Calculated properties

| Compound | Symmetry | System | Theory | Remark | Result | observed |
|---|---|---|---|---|---|---|
| thorium carbide (Th2C) | #166 | - | r2SCAN+D4 | - | density ρ 10.67 g/cm^3; signed distance to the hull of all other phases (positive above) 43 meV per atom; density of states at the Fermi level 0.75 per eV per atom | - |
| nickel vanadium oxide (NiV3O9) | #2 | - | DFT-r2SCAN | - | enthalpy of formation -2.17 eV atom⁻¹ | - |
| Be27PoS26(0001) slab | #160 | - | DFT-r2SCAN | may be polar | surface formation energy 0.92 J m⁻² | - |
| Bi2SSe2 | #166 | - | r2SCAN+rVV10 | without spin-orbit coupling | theoretical VBM–CBM gap 0.59 eV | - |
| Pd2Th5O12 | Cmmm | - | DFT-r2SCAN | - | shear elastic modulus 80 GPa; Young's modulus E 211 GPa | - |
| calcium magnesium nitride (CaMg2N2) | #164 | start: r²SCAN | G0W0@r2SCAN | - | min. Eg^dir (G0W0, r2SCAN start) 3.81 eV; Eg,dir − Eg (G0W0 on r2SCAN) 0.00 eV | band gap = 3.2 eV (trigonal P-3m1, powder, 300 K, diffuse reflectance) |
| lanthanum tin antimonide (La4SnSb2) | #122 | - | DFT-r2SCAN | - | density ρ 6.53 g/cm^3; signed distance to the hull of all other phases (positive above) 5 meV per atom; E_coh 4.64 eV atom⁻¹; density of states at the Fermi level 1.02 per eV per atom | - |
| Hf-Pt-Sn compound HfPt6Sn | #166 | - | DFT-r2SCAN | - | compression modulus 232 GPa | - |
| RbAsSeS5 | Pmn21 | no spin | r2SCAN+rVV10 | - | atomic volume 28.3 Å3/atom | - |
| SrMg2Al2N4 | P4/m | (120) surface | DFT-r2SCAN | - | surface formation energy 1.41 J m⁻² | - |
| Ho3Pt2 | P4/mbm | (211) surface | DFT-r2SCAN | - | work function 3.26 eV | - |
| lithium copper aluminum telluride (LiCuAl2Te4) | #82 | Ni(Cu) defect | the study of a defect (r2SCAN+rVV10, along one configuration coordinate) | - | RT width of the acceptor PL band 0.25 eV; Huang-Rhys factor of the defect 9.0 | - |